Calculated properties

L21 VRu2Si, at 10 GPa | vdW-DF-cx (remark: not the ground state) | mean atomic volume: 12.4 Å³ per atom
Mg2AsN3 in Cmc2_1 | MS-B86bl | mean atomic volume: 12.3 Å³ per atom
sodium calcium hafnium telluride (Na2CaHfTe4) in P2/m | rev-vdW-DF2 | mean atomic volume: 30.0 Å³ per atom
zinc lead fluoride (ZnPbF6) in R-3, +1% strain applied along the [1-100] axis | HSE06 hybrid DFT | mean atomic volume: 15.3 Å³ per atom; vs experiment: unstrained ZnPbF6 (R-3): volume 13.86 Å³/atom (diffraction)
CdHgSTe in Pm | BEEF-vdW | mean atomic volume: 32.3 Å³ per atom
SrRu2GeAs in I4mm, +2% biaxial strain in the (001) plane | PET-OMat-S (machine-learned potential) | mean atomic volume: 20.2 Å³ per atom
dimagnesium carbide in Fm-3m, +0.75% (110) biaxial strain | r2SCAN meta-GGA | mean atomic volume: 13.4 Å³ per atom
KNaZn2Bi2 in P4mm | HSE06 hybrid DFT | mean atomic volume: 29.5 Å³ per atom
AlGa3N4 in Pm-3m | PET-OMAD-S (machine-learned potential) | mean atomic volume: 9.2 Å³ per atom
AgCuCdSiSe4 in I-4 | r2SCAN meta-GGA | mean atomic volume: 24.0 Å³ per atom
Au3Ag intermetallic in I4/mmm | vdW-DF3-opt2 | mean atomic volume: 17.3 Å³ per atom
barium calcium sulfide (BaCaS2) in R-3m | DFT-LDA | mean atomic volume: 26.1 Å³ per atom